Calculated properties

Compound & Space group & Theory & Result & lab value \\
\hline
Mn$_2$Na$_2$Cl$_7$ & No. 12 & r2SCANh & total magnetic moment per atom 0.8 μ_B/atom & - \\
Pd$_3$Gd & No. 221 & DFT-r2SCAN & total magnetic moment per atom 0.0 μ_B/atom & saturation moment per atom = 1.75 μB (cubic AuCu3 type, 1.8 K, isothermal magnetisation) \\
OsFeO$_4$ & No. 109 & r2SCANh & total magnetic moment per atom 0.0 μ_B/atom & - \\
CuYbSb & No. 194 & DFT-r2SCAN & ρ$_{calc}$ 8.89 g/cm3; energy relative to competing phases -24 meV atom⁻¹; crystal binding energy relative to isolated atoms 3.60 eV atom⁻¹ & - \\